Computed values

Crystal & Symmetry & Case & Method & Remark & Result & measured \\
\hline
As1 Cd1 Ge1 In2 Sb3 & #8 & - & PET-OMat-S+D3(BJ) (machine-learned potential) & - & transverse speed of sound in a polycrystal 1.876 km/s; elastic Debye temperature 197.6 K & - \\
Pb2 Se1 Te1 & #122 & - & DFT (r2SCAN) & - & density 5.866 g/cm³; mean distance to the nearest neighbour 3.011 Å; lattice constant a 7.046 Å; lattice constant c 14.16 Å; mean distance from the Pb site to its 4 nearest neighbours 3.059 Å & - \\
Fr1 Li3 S2 & #164 & under biaxial strain of +2% in the (10-10) plane & DFT (PBEsol) & - & volume 33 Å³/atom & - \\
Ru4RhAg & P-6m2 & - & DFT (PBEsol) & - & bulk modulus 267 GPa & - \\
Ag1 Ga1 P2 Se6 & #5 & - & HSE06+D3(BJ) & - & volume 22 Å³/atom & Ag1 Ga1 P2 Se6 (P-31c): volume = 23.44 Å³/atom (diffraction) \\
α-TiPt & - & +4.5% uniaxial deformation along [001] & DFT (r2SCAN) & - & density of states within about 0.2 eV of the Fermi level 0.860 states/eV per atom; mean Fermi velocity 3.656 10⁵ m/s; energy relative to the unstrained cell 22.67 meV/atom; uniaxial stress, positive in tension 9.791 GPa & - \\
I1 Pb2 Sb1 & #166 & - & revTPSS & - & volume 36 Å³/atom & - \\
Al4P3Sb & Amm2 & -2.4% uniaxial strain along [100] & DFT (PBEsol) & - & energy relative to the unstrained cell 4.489 meV/atom; uniaxial stress, positive in tension -2.494 GPa & - \\
Ga1 In1 N1 Sb1 & #31 & - & DFT (r2SCAN) & - & formation energy -0.1 eV/atom & - \\
N3 V1 Zr2 & #71 & - & hybrid DFT (HSE06) & - & density of states within about 0.2 eV of the Fermi level 0.150 states/eV per atom; spin polarisation near the Fermi level -29.32 %; largest spin moment on one atom 2.112 μB & - \\
SrZn2InGa & I4mm & - & PET-MAD-S 1.6 (machine-learned potential) & - & elastic constant C44 17.85 GPa; Poisson's ratio (Hill average) 0.314; longitudinal speed of sound in a polycrystal 3.688 km/s; transverse speed of sound in a polycrystal 1.921 km/s; elastic Debye temperature 228.3 K & - \\
As2 H2 O6 Ti1 & #147 & - & HSE06+D3(BJ) & - & formation energy -1.5 eV/atom & - \\
Ge & P43212 & - & DFT (PBEsol) & without LO-TO splitting & highest zone-center phonon 283 cm-1 & Ge (diamond, Fd-3m): highest zone-centre phonon = 300.7 cm⁻¹ (single crystal, 298 K, Raman scattering) \\
Ag4 Pd1 Sr1 & #187 & - & DFT (PBEsol) & - & density of states within about 0.2 eV of the Fermi level 0.290 states/eV per atom & - \\
Ba2 Cr1 O6 Sb1 & #225 & under biaxial strain of -0.75% in the (111) plane & PBE0 & - & magnetic moment 0.3 μB/atom & - \\
At1 Ba2 O6 Rb1 & #148 & - & optB86b-vdW & - & computed band gap 1.4 eV & - \\
Ba1 Mg1 Tl3 & #119 & - & DFT (r2SCAN) & - & formation energy -0.3 eV/atom & - \\
Mn3 Ru1 & #221 & - & DFT (r2SCAN) & doubtful: a missing or small moment may come from starting with too little spin, or none & formation energy 0.5 eV/atom & - \\
Hf3 In1 V2 & #65 & - & HISS & - & computed band gap 0.0 eV & - \\
As1 B5 N3 P1 & #44 & [001]–[100] shear strain: +0.75% & DFT (r2SCAN) & - & lowest optical phonon at the zone centre (negative if imaginary) 182.5 cm⁻¹ & - \\
Ag1 Ga1 Ru1 & #47 & - & DFT (PBEsol) & - & longitudinal speed of sound in a polycrystal 4.762 km/s; transverse speed of sound in a polycrystal 2.381 km/s; elastic Debye temperature 304.7 K & - \\
Pb3CdSe3Te & R3m & - & GFN1-xTB (tight binding) & - & lowest optical phonon at the zone centre (negative if imaginary) 45.33 cm⁻¹ & - \\
Mg1 O6 S2 Zn7 & #156 & - & SevenNet-l3i5 (machine-learned potential) & - & elastic constant C44 32.51 GPa; highest zone-centre vibration of the computed cell 486.8 cm⁻¹; energy of mixing from MgZn7O8 and MgZn7S8 in the P3m1 structure 52.59 meV/atom; Poisson's ratio (Hill average) 0.354; longitudinal speed of sound in a polycrystal 5.575 km/s; transverse speed of sound in a polycrystal 2.651 km/s & - \\
Ga3 La2 Sr1 & #123 & - & MACE-MPA-0 (machine-learned potential) & - & volume 28 Å³/atom & - \\